AgAlO2 (Pna21) by MACE-MPA-0 (machine-learned potential) -> volume per atom 13 Å3/atom; vs experiment: volume = 12.73 Å³/atom (diffraction)